Calculated properties

When RbMg4PAs2 [P4/mmm] is calculated with optPBE-vdW, the energy of formation is -0.73 eV/atom.

When TiGe3O8 [P-4m2] is calculated with G0W0+BSE, the binding energy of the lowest direct exciton is 1.677 eV, the energy of the lowest bright exciton is 5.641 eV and the refractive index at 589 nm with excitons is 1.580.

When B4N2PAs [P3m1] (at 3 GPa) is calculated with r2SCAN, the change in volume is -1.425 %.

When Cd3Hg3Se2S4 [Cm] is calculated with HSE06, the energy of formation is -0.51 eV/atom.

When the titanium nitride Ti3N [Cmmm] (with the lattice vectors of Ti3O) is calculated with PBEsol (remark: without LO-TO splitting), the top optical phonon is 721 cm-1.

We ran PET-MAD-S 1.6 (machine-learned potential) on the aluminum silicide Al6Si5 [R-3c] and found that its lowest optical phonon at the zone centre (negative if imaginary) is 76.82 cm⁻¹.

We ran PBEsol on the Zr-Zn-Bi compound ZrZnBi [I4/mmm] and found that its bulk modulus is 74 GPa.

When SiSSe [Cc] is calculated with HSE06 (remark: doubtful: two programs disagree under PBEsol), the lattice constant a is 8.139 Å and the lattice constant b is 8.198 Å.

When the scandium gallium aluminum nitride ScGaAl3N5 [Imm2] is calculated with PBEsol, the shear modulus (Hill average) is 81.15 GPa, the Young's modulus (Hill average) is 212.4 GPa, the Poisson's ratio (Hill average) is 0.308, the longitudinal speed of sound in a polycrystal is 8.684 km/s and the transverse speed of sound in a polycrystal is 4.571 km/s.

We ran SevenNet-l3i5 (machine-learned potential) on the zirconium nickel silicide ZrNi2Si2 [I4/mmm] and found that its volume is 13.8 Å³/atom. Experimentally, ZrNi2Si2 (I4/mmm) has a volume of 13.61 Å³/atom (diffraction).

When the Ti-Nb-Al compound TiNbAl [P63/mmc] is calculated with r2SCAN, the volume is 16.7 Å³/atom.

We ran PBEsol on the cadmium iron silicide Cd2Fe3Si [R-3m] (+2.4% biaxial strain in (0001), no Poisson relaxation) and found that its lowest optical phonon at the zone centre (negative if imaginary) is 114.7 cm⁻¹.